Computed values

formula & space group & system & method & volume [Å³/atom] & experiment \\
\hline
Sr$_{2}$Fe$_{2}$OS$_{2}$Cl$_{2}$ & I4/mmm, no. 139 & - & DFT (PBEsol) & 18 & - \\
gallium orthoniobate & F-43m, no. 216 & - & WC & 25 & GaNbO4 (C2): volume 12.59 Å³/atom (diffraction) \\
cobalt zirconium silicide (Co$_{2}$ZrSi$_{2}$) & Fmmm, no. 69 & - & TM & 13 & - \\
In3AlN4 & R3m & - & PET-OMat-S (machine-learned potential) & 15 & - \\
indium(II) sulfide & I4/mmm, no. 139 & - & r2SCAN+D3(BJ) & 22 & InS (Pnnm): volume 23.29 Å³/atom (diffraction) \\
Y$_{3}$AgZn$_{2}$ intermetallic & P-3m1, no. 164 & - & r2SCAN+SOC & 23 & - \\
ZrNiAgAl intermetallic & P-3m1, no. 164 & - & HSE12s+SOC & 16 & - \\
aluminum gallium telluride (Al$_{5}$GaTe$_{6}$) & Cm, no. 8 & - & DFT-LDA & 30 & - \\
Al$_{4}$P$_{3}$As & Amm2, no. 38 & under biaxial strain of -1.5% in the (010) plane & DFT (PBEsol) & 21 & - \\
In2Ga2AsP2Sb & P2 & -2% biaxial strain in the (100) plane & HISS & 25 & - \\
calcium lanthanum aluminum oxide (CaLa$_{2}$AlO) & P4/mmm, no. 123 & - & AM05 & 24 & - \\
Pb$_{4}$Cd$_{2}$Se$_{5}$Te & P-3m1, no. 164 & under biaxial strain of -0.75% in the (0001) plane & PET-MAD-S 1.6 (machine-learned potential) & 28 & - \\
BiTeF & P63mc & +2% biaxial strain in the (0001) plane & DFT (PBEsol) & 27 & - \\
MnAl & Pm-3m & - & DFT-LDA & 12 & - \\
Ta2WZrC4 & Cmmm & - & MACE-MPA-0 (machine-learned potential) & 11 & - \\
cubic strontium difluoride & - & fluorite (C1) input geometry & r2SCAN meta-GGA & 16 & volume 16.26 Å³/atom (diffraction) \\